Relaxed structures from a DFT study of Pd on As's site in As2Te3 (C2/m)

They can include metastable forms and reference structures, such as a clean host or a free molecule. Learned potentials proposed many of the starting structures, and made any amorphous part.

A periodic cell (As19PdTe30, charge -3), relaxed in r2SCAN+rVV10:
50
Lattice="-0.8559 0 9.9521 7.3066 -10.0542 0.0239 7.3066 10.0542 0.0239" pbc="T T T"
Te 5.408 -2.021 0.238
Te 5.406 2.024 0.24
Te 5.362 -6.097 0.416
Te 5.363 6.1 0.417
Te 12.606 0.002 0.53
As 2.919 -1.984 1.401
As 10.014 0.003 1.436
As 2.92 1.976 1.397
As 9.974 -4.039 1.51
As 9.972 4.038 1.51
Te 7.286 0 2.51
Te 7.464 -4.119 2.726
Te 7.462 4.12 2.724
Te 7.634 -8.02 2.983
Te 7.635 8.016 2.985
Te 3.809 -4.094 3.3
Te 3.837 0 3.294
Te 3.806 4.095 3.305
Te 10.741 -1.955 3.392
Te 10.739 1.959 3.394
As 8.222 -2.016 4.098
As 8.219 2.017 4.095
As 1.408 -0.001 4.317
As 8.894 -6.3 4.637
As 8.905 6.302 4.643
As 5.264 -2.254 5.573
As 5.248 2.265 5.557
As 5.404 6.174 5.847
As 5.418 -6.174 5.855
As 12.786 -0.001 5.901
Te 10.205 -3.903 6.546
Te 2.779 -2.012 6.493
Te 2.772 2.013 6.494
Te 10.217 3.907 6.54
Te 10.273 0 6.558
Te 5.819 0 7.062
Te 6.34 -4.037 7.182
Te 6.332 4.036 7.168
Te 6.392 -8.094 7.432
Te 6.392 8.085 7.423
Pd 3.7 0 8.547
As 3.645 -4.185 8.678
As 10.811 -1.956 8.667
As 10.813 1.956 8.665
As 3.644 4.184 8.683
Te 8.265 -1.985 9.519
Te 8.268 1.996 9.521
Te 8.373 -6.022 9.623
Te 1.212 -0.003 9.61
Te 8.373 6.022 9.619

A periodic cell (As39PdTe60, charge -3), relaxed in r2SCAN+rVV10:
100
Lattice="-14.6132 0 -0.0479 -6.4507 10.0542 -9.9761 -6.4507 -10.0542 -9.9761" pbc="T T T"
Te -14.801 -0.001 -19.608
As -17.359 0.015 -18.538
Te -19.954 0.015 -17.075
Te -12.598 -2.004 -16.927
Te -12.601 2.017 -16.921
Te -23.704 0.002 -16.655
Te -16.426 -2.011 -16.622
Te -16.442 2.016 -16.614
As -18.866 -1.989 -15.56
As -18.882 2.028 -15.577
As -11.489 0.005 -15.465
As -11.391 -3.818 -15.278
As -11.388 3.836 -15.267
As -22.363 -2.067 -14.505
As -22.395 2.074 -14.545
As -15.12 -4.047 -14.386
As -15.086 4.023 -14.35
As -15.085 -0.003 -14.319
Te -17.551 -4.018 -13.359
Te -10.161 -1.942 -13.359
Te -17.572 -0.008 -13.366
Te -10.18 1.954 -13.356
Te -17.53 4.028 -13.357
Te -10.246 -6.071 -13.343
Te -10.24 6.078 -13.344
Te -14.046 -6.036 -12.865
Te -21.297 -4.037 -12.918
Te -21.575 -0.003 -12.88
Te -21.299 4.013 -12.943
Te -14.038 6.034 -12.852
Te -14.023 -2.006 -12.836
Te -13.997 1.997 -12.82
Pd -9.283 -0.023 -11.464
As -9.331 -8.068 -11.379
As -16.664 -6.009 -11.359
As -16.692 -2.03 -11.38
As -16.692 2.009 -11.368
As -16.653 5.981 -11.363
As -9.335 8.048 -11.373
As -9.269 -4.05 -11.325
As -9.268 4.029 -11.322
Te -19.232 -2.012 -10.401
Te -11.792 0.008 -10.35
Te -19.217 2.017 -10.377
Te -11.874 -8.04 -10.303
Te -19.219 -6.051 -10.319
Te -11.846 -4.013 -10.326
Te -11.84 4.012 -10.336
Te -19.212 6.049 -10.312
Te -11.871 8.039 -10.286
Te -15.691 -8.043 -9.667
Te -15.725 -4.023 -9.658
Te -8.388 -2.018 -9.698
Te -8.404 1.979 -9.727
Te -15.687 8.048 -9.671
Te -8.351 -6.04 -9.631
Te -15.718 -0.002 -9.64
Te -15.713 4.01 -9.646
Te -8.341 6.04 -9.63
As -18.243 -8.031 -8.553
As -10.905 -6.015 -8.56
As -10.889 -1.971 -8.618
As -18.274 0.013 -8.597
As -10.908 1.977 -8.639
As -18.248 8.038 -8.565
As -18.37 -4.004 -8.545
As -18.355 4.026 -8.525
As -10.897 6.042 -8.539
Te -6.284 0.006 -7.154
Te -13.499 -6.009 -7.14
Te -6.233 -4.02 -7.081
Te -13.523 -1.993 -7.128
Te -13.516 2.02 -7.096
Te -6.235 4.017 -7.096
Te -13.476 6.029 -7.116
Te -17.385 -1.999 -6.694
Te -9.964 -0.001 -6.664
Te -17.387 1.992 -6.684
Te -17.275 -6.004 -6.635
Te -9.983 -4.005 -6.64
Te -9.951 4.021 -6.621
Te -17.284 6.004 -6.643
As -12.431 -3.982 -5.626
As -5.243 -2.034 -5.646
As -12.406 0.017 -5.631
As -5.256 2.039 -5.645
As -12.383 4.015 -5.586
As -15.957 -3.999 -4.408
As -8.701 -2.019 -4.395
As -15.96 -0.014 -4.387
As -8.683 2.006 -4.391
As -15.974 3.983 -4.413
Te -11.13 -2.013 -3.376
Te -11.132 1.995 -3.399
Te -3.776 0.001 -3.322
Te -14.877 -2.006 -2.881
Te -7.615 -0.008 -2.877
Te -14.879 1.99 -2.888
As -10.209 -0.019 -1.414
Te -12.748 0.001 -0.306

A periodic cell (As19PdTe30, charge -2, atomic moments summing to 0.6 μB), relaxed in r2SCAN+rVV10:
50
Lattice="-0.8559 0 9.9521 7.3066 -10.0542 0.0239 7.3066 10.0542 0.0239" pbc="T T T"
Te 5.308 -1.935 0.166
Te 5.459 2.067 0.347
Te 5.314 -6.031 0.37
Te 5.365 6.088 0.408
Te 12.599 0.014 0.516
As 10.068 -3.98 1.43
As 2.855 -1.965 1.392
As 10.036 0.018 1.419
As 2.96 2.037 1.43
As 9.98 4.041 1.504
Te 7.278 0.015 2.536
Te 7.432 -4.089 2.704
Te 7.45 4.101 2.759
Te 7.577 -8.017 2.902
Te 7.593 8.041 3.015
Te 3.824 -4.103 3.334
Te 3.793 0.01 3.327
Te 10.749 -1.988 3.438
Te 10.767 1.954 3.374
Te 3.767 4.098 3.37
As 8.223 -1.98 4.098
As 8.245 2.023 4.123
As 1.347 0.048 4.325
As 8.688 -6.147 4.439
As 8.85 6.272 4.614
As 5.108 -2.219 5.488
As 5.153 2.155 5.577
As 5.319 -6.151 5.819
As 12.752 -0.011 5.907
As 5.436 6.084 5.854
Te 2.647 -2.039 6.455
Te 10.241 -3.976 6.591
Te 10.238 -0.016 6.568
Te 2.71 2.002 6.596
Te 10.112 3.899 6.576
Te 6.222 -4.006 7.118
Te 5.782 -0.01 7.096
Te 6.316 3.96 7.202
Te 6.34 -8.062 7.413
Te 6.391 8.067 7.424
Pd 3.602 0.112 8.506
As 3.54 -4.146 8.613
As 10.86 -1.977 8.631
As 10.818 1.97 8.643
As 3.646 4.132 8.638
Te 8.311 -2.035 9.523
Te 8.391 -6.032 9.613
Te 1.194 0.02 9.631
Te 8.271 1.954 9.557
Te 8.303 6.026 9.634

A periodic cell (As39PdTe60, charge -2, atomic moments summing to 0.7 μB), relaxed in r2SCAN+rVV10:
100
Lattice="-14.6132 0 -0.0479 -6.4507 10.0542 -9.9761 -6.4507 -10.0542 -9.9761" pbc="T T T"
Te -14.8 0.006 -19.613
As -17.347 0.005 -18.546
Te -19.935 0.001 -17.063
Te -12.585 -1.995 -16.951
Te -12.604 2.033 -17.001
Te -23.701 0.001 -16.666
Te -16.4 -2.018 -16.622
Te -16.413 2.008 -16.63
As -18.826 -2.008 -15.566
As -18.843 2.03 -15.583
As -11.486 0.044 -15.491
As -11.459 3.952 -15.44
As -11.39 -3.828 -15.301
As -22.404 -2.065 -14.523
As -22.402 2.052 -14.517
As -15.116 -4.067 -14.407
As -15.105 4.007 -14.356
As -15.083 -0.02 -14.341
Te -10.244 -6.079 -13.359
Te -17.538 -4.037 -13.363
Te -10.216 -1.971 -13.407
Te -17.547 -0.016 -13.36
Te -10.188 1.971 -13.352
Te -17.541 4.011 -13.343
Te -10.221 6.045 -13.332
Te -14.036 -6.059 -12.881
Te -21.322 -4.027 -12.935
Te -14.018 -2.026 -12.853
Te -21.567 -0.016 -12.878
Te -21.291 4.002 -12.926
Te -14.011 1.98 -12.832
Te -14.033 6.007 -12.847
Pd -9.285 0.025 -11.496
As -9.319 -8.073 -11.388
As -16.637 -6.049 -11.398
As -9.282 -4.047 -11.362
As -16.658 -2.03 -11.401
As -16.66 2.004 -11.368
As -16.645 5.974 -11.353
As -9.322 8.026 -11.388
As -9.245 4.016 -11.311
Te -19.205 -2.031 -10.371
Te -19.209 1.977 -10.355
Te -11.86 -8.052 -10.303
Te -19.188 -6.062 -10.338
Te -11.852 -4.019 -10.322
Te -11.745 -0.001 -10.339
Te -11.821 3.998 -10.316
Te -19.209 6.032 -10.318
Te -11.856 8.023 -10.294
Te -8.415 -1.96 -9.781
Te -15.667 -8.06 -9.686
Te -8.339 -6.012 -9.665
Te -15.689 -4.034 -9.675
Te -15.679 -0.012 -9.659
Te -8.356 2.013 -9.678
Te -15.674 8.027 -9.673
Te -15.696 3.998 -9.643
Te -8.32 6.037 -9.644
As -18.219 -8.032 -8.592
As -10.889 -6.016 -8.573
As -18.27 -4 -8.59
As -10.89 -1.987 -8.618
As -18.236 0.011 -8.599
As -10.865 1.979 -8.612
As -18.244 8.037 -8.567
As -18.346 4.018 -8.533
As -10.88 6.028 -8.549
Te -13.473 -6.022 -7.134
Te -6.212 -4.024 -7.074
Te -13.503 -2.008 -7.122
Te -6.239 -0.032 -7.128
Te -13.492 2.01 -7.097
Te -6.205 4.008 -7.081
Te -13.455 6.017 -7.104
Te -17.253 -6.024 -6.651
Te -17.321 -2.019 -6.675
Te -9.945 -0.021 -6.657
Te -17.344 1.984 -6.684
Te -17.274 6 -6.66
Te -9.952 -4.033 -6.637
Te -9.937 4.008 -6.617
As -12.394 -3.996 -5.625
As -5.166 -2.028 -5.622
As -12.388 0.002 -5.629
As -5.198 2.043 -5.628
As -12.37 4.002 -5.582
As -15.944 -4.024 -4.412
As -8.68 -2.049 -4.389
As -15.954 -0.021 -4.401
As -8.668 1.974 -4.405
As -15.965 3.981 -4.422
Te -11.112 -2.029 -3.375
Te -11.106 1.983 -3.388
Te -3.768 -0.006 -3.331
Te -14.867 -2.017 -2.895
Te -7.599 -0.034 -2.878
Te -14.877 1.987 -2.895
As -10.188 -0.041 -1.423
Te -12.731 -0.007 -0.319

A periodic cell (As39PdTe60, charge -2, atomic moments summing to 0.7 μB), relaxed in r2SCAN+rVV10:
100
Lattice="-14.6132 0 -0.0479 -6.4507 10.0542 -9.9761 -6.4507 -10.0542 -9.9761" pbc="T T T"
Te -14.762 0.003 -19.602
As -17.266 -0.092 -18.394
Te -19.985 0.043 -17.108
Te -12.627 2.04 -17.041
Te -12.544 -1.996 -16.894
Te -16.398 -2.023 -16.626
Te -23.686 -0.003 -16.628
Te -16.415 2.014 -16.564
As -18.856 2.051 -15.567
As -11.583 4.049 -15.554
As -11.475 0.066 -15.471
As -19.447 -1.973 -15.426
As -11.291 -3.817 -15.259
As -21.926 -2.04 -14.563
As -22.4 2.108 -14.566
As -15.135 -4.081 -14.407
As -15.23 0.007 -14.39
As -15.126 4.021 -14.366
Te -10.228 -6.073 -13.369
Te -17.559 -4.032 -13.365
Te -10.401 -1.992 -13.316
Te -17.642 -0.013 -13.303
Te -10.117 1.924 -13.289
Te -17.571 4.028 -13.349
Te -10.217 6.046 -13.292
Te -14.023 -6.052 -12.874
Te -21.303 -4.057 -12.89
Te -14.127 -2.008 -12.869
Te -21.489 0.017 -12.867
Te -14.053 1.971 -12.889
Te -21.289 4.031 -12.944
Te -14.039 6.022 -12.86
Pd -9.263 0.026 -11.561
As -9.408 -3.97 -11.542
As -16.609 -2.009 -11.468
As -16.656 -6.043 -11.439
As -16.665 2.014 -11.402
As -9.286 -8.068 -11.298
As -9.27 4.059 -11.304
As -16.638 6.001 -11.344
As -9.31 8.029 -11.344
Te -11.7 -0.017 -10.393
Te -11.836 -8.033 -10.3
Te -19.168 -6.053 -10.309
Te -11.879 -4.039 -10.31
Te -19.218 -2.029 -10.319
Te -19.19 2.01 -10.306
Te -11.835 3.984 -10.35
Te -19.194 6.038 -10.275
Te -11.819 8.045 -10.234
Te -8.431 -1.898 -9.869
Te -15.645 -8.036 -9.693
Te -8.361 -5.98 -9.663
Te -15.674 -4.023 -9.709
Te -15.657 -0.006 -9.7
Te -8.359 1.996 -9.687
Te -15.673 3.995 -9.677
Te -15.658 8.026 -9.662
Te -8.307 6.03 -9.63
As -18.208 -3.951 -8.658
As -10.901 2.023 -8.654
As -18.158 -8.058 -8.568
As -10.907 -6.013 -8.644
As -10.874 -1.98 -8.622
As -18.2 0.014 -8.607
As -18.285 4.039 -8.512
As -18.233 8.037 -8.513
As -10.824 6.136 -8.409
Te -13.498 -6.011 -7.113
Te -6.214 -4 -7.075
Te -13.497 -1.992 -7.137
Te -6.203 -0.05 -7.099
Te -13.484 2.018 -7.104
Te -6.202 3.978 -7.1
Te -13.488 6.007 -7.121
Te -17.271 -2.014 -6.669
Te -17.316 1.994 -6.668
Te -17.198 6.042 -6.658
Te -17.268 -6.028 -6.57
Te -9.94 -4.013 -6.621
Te -9.95 -0.014 -6.646
Te -9.927 3.998 -6.625
As -12.392 -3.982 -5.639
As -5.091 -1.999 -5.579
As -12.389 0.006 -5.629
As -5.175 2.032 -5.633
As -12.352 4.014 -5.579
As -15.941 -3.991 -4.394
As -8.693 -2.04 -4.408
As -15.95 -0.002 -4.38
As -8.641 1.971 -4.386
As -15.943 3.99 -4.423
Te -11.115 -2.013 -3.355
Te -11.092 1.989 -3.394
Te -3.766 0 -3.314
Te -14.839 -1.996 -2.889
Te -7.576 -0.038 -2.881
Te -14.848 2.005 -2.895
As -10.175 -0.051 -1.407
Te -12.71 0.007 -0.302

A periodic cell (As39PdTe60, charge -2, atomic moments summing to 0.6 μB), relaxed in r2SCAN+rVV10:
100
Lattice="-14.6132 0 -0.0479 -6.4507 10.0542 -9.9761 -6.4507 -10.0542 -9.9761" pbc="T T T"
Te -14.826 -0.008 -19.634
As -17.377 0.023 -18.569
Te -19.972 0.023 -17.091
Te -12.644 -2.03 -17.049
Te -12.616 1.989 -16.962
Te -23.734 -0.022 -16.68
Te -16.449 -2.013 -16.649
Te -16.438 2.013 -16.636
As -18.879 -2.002 -15.595
As -18.87 2.028 -15.594
As -11.534 -3.979 -15.518
As -11.522 -0.057 -15.511
As -11.41 3.833 -15.312
As -22.437 2.049 -14.561
As -22.395 -2.063 -14.497
As -15.154 -4.037 -14.397
As -15.113 -0.003 -14.354
As -15.101 4.035 -14.399
Te -17.578 -4.012 -13.36
Te -17.579 0 -13.363
Te -10.247 1.96 -13.427
Te -17.531 4.037 -13.372
Te -10.274 6.064 -13.378
Te -10.251 -6.03 -13.334
Te -10.173 -1.966 -13.339
Te -21.346 3.994 -12.965
Te -14.063 -6.018 -12.87
Te -21.305 -4.026 -12.916
Te -14.043 -2.006 -12.864
Te -21.585 0.011 -12.886
Te -14.015 1.998 -12.86
Te -14.042 6.043 -12.886
Pd -9.306 -0.057 -11.503
As -9.347 -8.032 -11.415
As -16.672 -6.013 -11.369
As -16.67 -2.036 -11.389
As -16.671 1.994 -11.412
As -9.314 4.015 -11.381
As -16.645 6.022 -11.424
As -9.343 8.057 -11.394
As -9.256 -4.019 -11.324
Te -19.231 -1.982 -10.381
Te -11.771 -0.002 -10.365
Te -19.203 2.03 -10.376
Te -11.877 4.011 -10.355
Te -19.196 6.038 -10.361
Te -11.883 -8.019 -10.321
Te -19.228 -6.042 -10.327
Te -11.839 -3.994 -10.328
Te -11.887 8.048 -10.311
Te -8.441 1.923 -9.814
Te -15.695 -8.032 -9.685
Te -8.35 -6.048 -9.658
Te -15.717 -4.019 -9.671
Te -15.699 -0.002 -9.669
Te -15.694 4.019 -9.688
Te -8.366 6.005 -9.69
Te -15.687 8.053 -9.702
Te -8.348 -2.043 -9.646
As -10.925 1.983 -8.654
As -18.257 -8.041 -8.567
As -10.901 -6.002 -8.585
As -18.372 -4.008 -8.559
As -10.864 -1.977 -8.611
As -18.262 -0.001 -8.613
As -18.252 4.015 -8.606
As -10.916 6.033 -8.586
As -18.244 8.037 -8.626
Te -13.516 -1.995 -7.153
Te -13.497 -6.006 -7.148
Te -6.222 -4.009 -7.085
Te -6.25 0.049 -7.125
Te -13.525 2.012 -7.139
Te -6.222 4.026 -7.101
Te -13.496 6.032 -7.143
Te -17.286 -6.022 -6.67
Te -17.363 -2.001 -6.707
Te -9.97 0.019 -6.675
Te -17.333 2.011 -6.682
Te -17.295 6.024 -6.666
Te -9.979 -4.007 -6.643
Te -9.971 4.031 -6.645
As -12.421 0.014 -5.659
As -12.431 -3.988 -5.636
As -5.2 -2.055 -5.625
As -5.178 2.027 -5.619
As -12.408 4.013 -5.629
As -15.985 -4.008 -4.436
As -8.694 -1.994 -4.419
As -15.988 -0.005 -4.422
As -8.692 2.03 -4.399
As -15.981 4.008 -4.427
Te -11.12 -2.002 -3.387
Te -11.133 2.015 -3.399
Te -3.803 0.008 -3.349
Te -14.905 -2.009 -2.915
Te -7.617 0.012 -2.893
Te -14.898 2 -2.921
As -10.209 0.007 -1.44
Te -12.754 0.004 -0.342

A periodic cell (As19PdTe30, atomic moments summing to 0.7 μB), relaxed in r2SCAN+rVV10 with forces of up to 0.11 eV/Å left:
50
Lattice="-0.8559 0 9.9521 7.3066 -10.0542 0.0239 7.3066 10.0542 0.0239" pbc="T T T"
Te 5.25 1.92 0.198
Te 5.388 -6.053 0.394
Te 5.402 -1.996 0.362
Te 5.312 6.032 0.356
Te 12.661 0.015 0.483
As 10.053 -3.943 1.422
As 10.125 0.022 1.42
As 2.798 1.993 1.414
As 10.132 3.946 1.379
As 2.89 -2.075 1.451
Te 7.284 0.019 2.52
Te 7.352 4.049 2.623
Te 7.376 -4.022 2.721
Te 7.481 8.033 2.791
Te 7.492 -8.034 2.945
Te 3.653 -4.068 3.4
Te 10.772 -1.958 3.414
Te 3.692 -0.002 3.369
Te 3.753 4.088 3.367
Te 10.755 2.025 3.475
As 8.238 -1.949 4.119
As 8.221 1.99 4.101
As 1.221 -0.036 4.288
As 8.469 6.038 4.264
As 8.65 -6.143 4.446
As 4.936 2.172 5.417
As 5.087 -2.077 5.589
As 5.304 6.121 5.79
As 5.463 -6.045 5.856
As 12.81 0.007 5.915
Te 2.506 2.083 6.481
Te 10.103 -3.909 6.618
Te 10.298 0.031 6.579
Te 10.26 4.019 6.606
Te 2.67 -1.948 6.701
Te 5.742 0.039 7.083
Te 6.167 3.974 7.079
Te 6.305 -3.921 7.222
Te 6.353 8.017 7.422
Te 6.416 -8.038 7.455
Pd 3.495 -0.015 8.446
As 3.628 -4.092 8.605
As 10.9 -1.97 8.606
As 10.94 1.994 8.582
As 3.488 4.136 8.55
Te 8.394 2.023 9.533
Te 8.364 -1.934 9.576
Te 8.387 6.012 9.611
Te 8.29 -5.99 9.655
Te 1.132 -0.006 9.674

A periodic cell (As39PdTe60, atomic moments summing to 0.7 μB), relaxed in r2SCAN+rVV10:
100
Lattice="-14.6132 0 -0.0479 -6.4507 10.0542 -9.9761 -6.4507 -10.0542 -9.9761" pbc="T T T"
Te -14.866 0.01 -19.613
As -17.4 0.028 -18.552
Te -12.703 -2.009 -17.106
Te -20.011 0.018 -17.065
Te -12.675 2.023 -17.03
Te -23.786 -0.007 -16.673
Te -16.477 -2.006 -16.63
Te -16.475 2.01 -16.616
As -11.644 -4.01 -15.609
As -18.91 -2.01 -15.593
As -11.592 -0.003 -15.555
As -18.907 2.042 -15.583
As -11.547 3.976 -15.476
As -22.521 2.097 -14.571
As -22.444 -2.054 -14.48
As -15.157 -4.027 -14.366
As -15.15 4.032 -14.376
As -15.143 0.003 -14.341
Te -10.312 2.005 -13.432
Te -10.28 -5.999 -13.316
Te -17.582 -4 -13.333
Te -10.198 -1.907 -13.266
Te -17.588 0.011 -13.317
Te -17.578 4.025 -13.346
Te -10.301 6.067 -13.344
Te -21.408 4.019 -12.96
Te -14.072 -6.022 -12.859
Te -21.354 -4.015 -12.905
Te -21.636 0.035 -12.862
Te -14.072 6.036 -12.872
Te -14.06 -1.997 -12.844
Te -14.061 2.007 -12.845
Pd -9.356 -0.004 -11.519
As -9.385 -8.02 -11.394
As -16.667 -6.016 -11.389
As -16.648 -2.014 -11.395
As -16.659 2.008 -11.407
As -9.381 4.046 -11.404
As -16.664 6.026 -11.413
As -9.376 8.053 -11.381
As -9.306 -4.019 -11.326
Te -19.217 6.027 -10.354
Te -11.916 -8.016 -10.298
Te -19.221 -6.015 -10.332
Te -11.876 -3.987 -10.295
Te -19.21 -1.975 -10.336
Te -11.768 0.005 -10.339
Te -19.214 2.025 -10.333
Te -11.916 4.018 -10.314
Te -11.914 8.047 -10.302
Te -8.485 1.904 -9.811
Te -15.709 -8.037 -9.677
Te -15.708 -4.011 -9.662
Te -8.39 -1.972 -9.663
Te -15.687 0.01 -9.663
Te -15.702 4.029 -9.673
Te -8.403 5.992 -9.681
Te -15.708 8.05 -9.684
Te -8.383 -6.021 -9.642
As -18.263 -8.036 -8.604
As -10.931 -6.008 -8.566
As -18.301 -3.972 -8.608
As -10.908 -1.986 -8.559
As -18.23 0.021 -8.584
As -10.953 2.019 -8.595
As -18.248 4.013 -8.621
As -10.948 6.047 -8.574
As -18.268 8.05 -8.621
Te -13.531 -6.006 -7.126
Te -6.255 -3.982 -7.111
Te -13.534 -1.988 -7.117
Te -6.251 0.046 -7.112
Te -13.544 2.025 -7.101
Te -6.252 4.012 -7.122
Te -13.53 6.039 -7.123
Te -17.352 -1.996 -6.668
Te -17.33 2.03 -6.658
Te -17.316 -6.013 -6.644
Te -10.006 -4.011 -6.621
Te -9.998 0.022 -6.63
Te -9.994 4.038 -6.633
Te -17.35 6.051 -6.631
As -12.455 -3.988 -5.61
As -5.197 -1.998 -5.621
As -12.439 0.022 -5.61
As -5.161 2.031 -5.596
As -12.434 4.021 -5.609
As -16.018 -3.988 -4.431
As -8.709 -2.001 -4.406
As -16.005 0.009 -4.392
As -8.708 2.022 -4.394
As -15.998 4.019 -4.399
Te -11.138 -2.001 -3.368
Te -11.142 2.027 -3.371
Te -3.831 0.016 -3.332
Te -14.932 -1.999 -2.895
Te -7.632 0.004 -2.884
Te -14.925 2.017 -2.887
As -10.209 0.001 -1.434
Te -12.768 0.015 -0.349

A periodic cell (As19PdTe30, charge -1), relaxed in r2SCAN+rVV10 with forces of up to 0.14 eV/Å left:
50
Lattice="-0.8559 0 9.9521 7.3066 -10.0542 0.0239 7.3066 10.0542 0.0239" pbc="T T T"
Te 5.266 -1.913 0.157
Te 5.298 -6.019 0.366
Te 5.509 2.064 0.431
Te 5.418 6.074 0.418
Te 12.655 0 0.5
As 10.14 -3.937 1.354
As 2.8 -1.942 1.385
As 10.109 -0.01 1.423
As 3.006 2.107 1.475
As 9.993 3.996 1.513
Te 7.374 -4.046 2.611
Te 7.3 0.003 2.553
Te 7.528 -8.021 2.774
Te 7.439 4.04 2.794
Te 7.548 8.054 3.015
Te 3.81 -4.108 3.367
Te 3.75 0.011 3.352
Te 10.812 1.925 3.37
Te 3.672 4.077 3.412
Te 10.759 -2.029 3.488
As 8.233 -1.993 4.1
As 8.29 1.975 4.156
As 8.484 -6.026 4.258
As 1.285 0.075 4.298
As 8.789 6.245 4.577
As 4.979 -2.208 5.408
As 5.161 2.053 5.619
As 5.254 -6.151 5.772
As 12.83 -0.019 5.942
As 5.556 6.021 5.892
Te 2.556 -2.08 6.432
Te 10.35 -4.041 6.58
Te 10.31 -0.046 6.576
Te 10.06 3.874 6.611
Te 2.742 1.944 6.723
Te 6.151 -4.008 7.056
Te 5.782 -0.034 7.133
Te 6.374 3.885 7.254
Te 6.336 -7.999 7.409
Te 6.473 8.059 7.491
Pd 3.592 0.12 8.531
As 3.489 -4.153 8.599
As 10.961 -1.999 8.594
As 10.845 1.97 8.631
As 3.704 4.095 8.625
Te 8.405 -2.078 9.484
Te 8.45 -6.034 9.603
Te 1.176 0.02 9.649
Te 8.313 1.907 9.59
Te 8.279 5.999 9.682

A periodic cell (As39PdTe60, charge -1), relaxed in r2SCAN+rVV10:
100
Lattice="-14.6132 0 -0.0479 -6.4507 10.0542 -9.9761 -6.4507 -10.0542 -9.9761" pbc="T T T"
Te -14.826 0.002 -19.641
As -17.354 -0.003 -18.579
Te -19.964 -0.01 -17.09
Te -12.663 2.022 -17.114
Te -12.601 -2.003 -17
Te -23.733 0.014 -16.694
Te -16.437 1.999 -16.656
Te -16.421 -2.007 -16.643
As -18.851 -2.013 -15.6
As -11.533 0.043 -15.56
As -18.872 2.023 -15.622
As -11.615 4.027 -15.62
As -11.404 -3.872 -15.362
As -22.456 -2.087 -14.567
As -22.388 2.043 -14.479
As -15.079 -4.064 -14.403
As -15.095 3.991 -14.361
As -15.061 -0.023 -14.339
Te -10.276 -2.018 -13.504
Te -10.27 -6.085 -13.396
Te -17.505 -4.024 -13.375
Te -17.51 -0.016 -13.347
Te -10.15 1.916 -13.258
Te -17.532 3.982 -13.344
Te -10.215 5.99 -13.323
Te -21.369 -4.024 -12.971
Te -14.011 -6.07 -12.899
Te -13.99 -2.031 -12.856
Te -21.608 -0.019 -12.855
Te -21.276 3.995 -12.904
Te -14.017 5.994 -12.865
Te -13.995 1.98 -12.838
Pd -9.289 0.05 -11.494
As -9.344 -8.09 -11.411
As -16.619 -6.053 -11.439
As -9.336 -4.049 -11.42
As -16.618 -2.022 -11.417
As -16.62 2 -11.372
As -16.635 5.963 -11.374
As -9.346 7.984 -11.425
As -9.219 3.997 -11.292
Te -19.169 -6.051 -10.379
Te -19.162 -2.043 -10.368
Te -19.183 1.955 -10.355
Te -11.879 -8.058 -10.326
Te -11.882 -4.018 -10.331
Te -11.705 0.005 -10.349
Te -11.796 3.983 -10.312
Te -19.194 6.013 -10.333
Te -11.868 8.005 -10.319
Te -8.451 -1.901 -9.846
Te -15.669 -8.062 -9.705
Te -8.371 -5.978 -9.714
Te -15.663 -4.047 -9.686
Te -15.651 -0.016 -9.655
Te -15.677 4.003 -9.651
Te -8.322 6.057 -9.652
Te -15.671 8.025 -9.69
Te -8.281 2.087 -9.578
As -18.223 -8.038 -8.642
As -10.908 -6.031 -8.598
As -18.205 -4.002 -8.642
As -10.917 -1.994 -8.625
As -18.204 0.016 -8.6
As -10.812 2.009 -8.577
As -18.328 4.013 -8.561
As -10.879 6.022 -8.572
As -18.23 8.054 -8.596
Te -6.226 -4.003 -7.152
Te -6.222 -0.04 -7.156
Te -13.496 -6.031 -7.148
Te -13.51 -2.013 -7.12
Te -13.479 2.003 -7.114
Te -6.197 4.012 -7.112
Te -13.465 6.022 -7.133
Te -17.324 -6.056 -6.651
Te -17.306 -2.043 -6.673
Te -17.329 1.984 -6.695
Te -17.257 6.005 -6.688
Te -9.957 -4.053 -6.646
Te -9.941 -0.031 -6.647
Te -9.939 4.015 -6.623
As -12.4 -4.008 -5.637
As -5.148 -2.009 -5.635
As -12.388 -0.005 -5.627
As -5.178 2.054 -5.646
As -12.382 4.006 -5.609
As -15.981 3.971 -4.453
As -15.939 -4.054 -4.421
As -8.668 -2.066 -4.406
As -15.971 -0.037 -4.428
As -8.659 1.963 -4.43
Te -11.104 -2.043 -3.388
Te -3.792 -0.017 -3.362
Te -11.094 1.99 -3.401
Te -14.88 -2.033 -2.919
Te -7.588 -0.04 -2.903
Te -14.902 1.976 -2.921
As -10.175 -0.046 -1.449
Te -12.728 -0.02 -0.367

A periodic cell (As19PdTe30, atomic moments summing to 0.7 μB), relaxed in r2SCAN+rVV10:
50
Lattice="-0.8559 0 9.9521 7.3066 -10.0542 0.0239 7.3066 10.0542 0.0239" pbc="T T T"
Te 5.297 -1.917 0.21
Te 5.351 -6.015 0.363
Te 5.447 1.998 0.379
Te 5.421 6.062 0.41
Te 12.705 -0.007 0.486
As 10.169 -3.935 1.397
As 2.838 -1.982 1.427
As 10.169 -0.009 1.436
As 10.09 3.955 1.423
As 2.936 2.073 1.465
Te 7.337 -0.011 2.574
Te 7.401 -4.048 2.653
Te 7.422 4.033 2.747
Te 7.525 -8.023 2.81
Te 7.525 8.036 2.951
Te 3.789 -4.085 3.391
Te 3.732 0.002 3.389
Te 10.841 1.968 3.414
Te 3.704 4.067 3.433
Te 10.805 -2.017 3.49
As 8.276 -1.992 4.133
As 8.312 1.972 4.145
As 8.522 -6.041 4.294
As 1.256 0.035 4.299
As 8.683 6.147 4.461
As 4.976 -2.16 5.435
As 5.114 2.077 5.589
As 5.289 -6.1 5.779
As 5.439 6.035 5.842
As 12.778 -0.003 5.904
Te 2.549 -2.072 6.498
Te 10.246 -4.015 6.634
Te 10.276 -0.025 6.609
Te 10.1 3.918 6.638
Te 2.705 1.947 6.713
Te 6.185 -3.975 7.09
Te 5.792 -0.037 7.1
Te 6.317 3.927 7.214
Te 6.348 -8.012 7.387
Te 6.407 8.033 7.416
Pd 3.542 0.018 8.459
As 3.521 -4.117 8.56
As 10.958 -1.993 8.595
As 10.922 1.976 8.618
As 3.66 4.09 8.629
Te 8.423 -6.022 9.637
Te 8.412 -2.026 9.562
Te 8.382 1.944 9.597
Te 1.18 0.014 9.684
Te 8.324 6.009 9.667
